Calculated properties

According to HSE12, Pd3Au [I4/mmm] (remark: without LO-TO splitting) has a highest optical phonon frequency at Γ of 195 cm⁻¹.

At the LDA level, Cs₂KTlF₄ [Cm, monoclinic] shows a hole effective mass (harmonic mean over directions) of 0.902 m0 and a mixing energy relative to Cs₃TlF₄ and K₃TlF₄ in the R3m structure of 34.80 meV/atom.

At the r2SCAN+rVV10 level, vanadium [Im3̄m, cubic] (uniaxial strain ∥ [111]: +0.75%) shows a mean atomic volume of 13 Å³/atom. Measurements on unstrained V (Im-3m) find a volume of 13.86 Å³/atom (diffraction).

According to r2SCAN, ScGaAlN₃ [Imm2, orthorhombic] (uniaxial strain ∥ [010]: -0.75%) (remark: without LO-TO splitting) has a highest optical phonon frequency at Γ of 650 cm⁻¹.